Simulation summary

DFT (LDA) predicts that Ba2ZrTiO6 in Fm-3m, #225 has a volume per atom of 13.2 Å³/atom.

rVV10 predicts that α-tin(II) oxide (-1% biaxial strain parallel to (001)) has a lowest q = 0 optical phonon frequency ν_opt (minus sign if imaginary) of 109.9 1/cm.

HSE06@PBE predicts that In2AlN3 in P-3m1, #164 (uniaxially strained by +2.4% along [11-20]) has a theoretical smallest valence-to-conduction band gap at the same k-point of 1.777 eV.

EAM (force field) gives titanium monoaluminide in P-6m2, #187 (-0.8% biaxial strain parallel to (11-20)) (remark: without LO-TO splitting) a highest optical phonon frequency at Γ of 287 1/cm.

DFT-r2SCAN gives MgZnSc4O8 in F-43m, #216 (uniaxially strained by -1.2% along [001]) a me* of 0.62 mₑ.

PET-MAD-S 1.6 (machine-learned potential) predicts that chalcopyrite CuInS2 in I-42d (-2% biaxial strain in the (001) plane) has a volume per atom of 20.9 Å³/atom. Measurements on unstrained CuInS2 (I-42d) find a volume of 21.22 Å³/atom (diffraction).

MS2 predicts that a freestanding sheet of tantalum disulphide has a work function φ of 5.15 eV.

rSCAN predicts that MgCdNF in P3m1, #156 has a volume per atom of 15.1 Å³/atom.

PBE+D3(BJ) predicts that AlB3P4 in C2/m, #12 has a formation energy of 0.04 eV atom⁻¹.

DFT-PBEsol predicts that Al4NPAs2 in P-42m, #111 (under 2 GPa pressure) has a volume per atom of 18.0 Å³/atom.

PBE+D3(BJ) predicts that InGaSe2Te in R3m, #160 (under 1 GPa pressure) has a ΔV/V of -2.108 %.

vdW-DF-cx predicts that AlVAs2I2 in Cm, #8 has a theoretical bandgap of 0.00 eV.

DFT-PBE predicts that NiCu3 in Cmmm, #65 (remark: doubtful: it includes the strain energy of another functional's geometry) has a formation energy of 0.02 eV atom⁻¹.

PET-OMat-S (machine-learned potential) gives LuBa2Cu3O6 in P4/mmm (+2.4% uniaxial strain along [001]) a volume per atom of 15.3 Å³/atom. In the lab, unstrained LuBa2Cu3O6 (P4/mmm) shows a volume of 14.55 Å³/atom (diffraction).

vdW-DF-C09 predicts that NiCu in Cmmm, #65 (remark: doubtful: it includes the strain energy of another functional's geometry) has a formation energy of 0.06 eV atom⁻¹.

DFT-PBE predicts that HfWO5 in Pmn21 (remark: doubtful: it includes the strain energy of another functional's geometry) has a formation energy of -2.71 eV atom⁻¹.